Computed values

Ca-Sc-Au compound CaSc2Au3 (P4/mmm)
functional: PET-MAD-S 1.6 (machine-learned potential)
bulk modulus: 78 GPa

NaInGa2S4 (I4/m)
functional: DFT-LDA
hole mass (harmonic mean over directions): 1.343 m_e
highest zone-centre vibration of the computed cell: 380.1 cm⁻¹

ScAlN2 (scandium aluminum nitride) (C2/m)
functional: mBJ
calculated band gap: 2.52 eV

VTe2 (vanadium telluride) (P-3m1), +1.2% [1-100]/[0001] shear strain
functional: r²SCAN+SOC
remark: doubtful: the cells may be in different spin or electronic states, so their differences needn't come from the stated change
density of states within about 0.2 eV of the Fermi level: 0.705 states/eV per atom
largest spin moment on one atom: 1.671 μB

Hg2GeTe4 (I-4)
functional: HSE06 hybrid DFT
calculated band gap: 0.84 eV
experiment: band gap 0.4 eV (polycrystal, Goldsmid-Sharp estimate from the measured Seebeck maximum)

Mg5Au3 (Cmmm)
functional: DFT (PBEsol)
bulk modulus: 72 GPa

Pd3PtIn4 (Pm)
functional: r2SCAN meta-GGA
volume: 18.3 Å³ per atom

In3PAs2 (P3m1)
functional: r2SCAN meta-GGA
lowest optical phonon at the zone centre (negative if imaginary): 41.53 cm⁻¹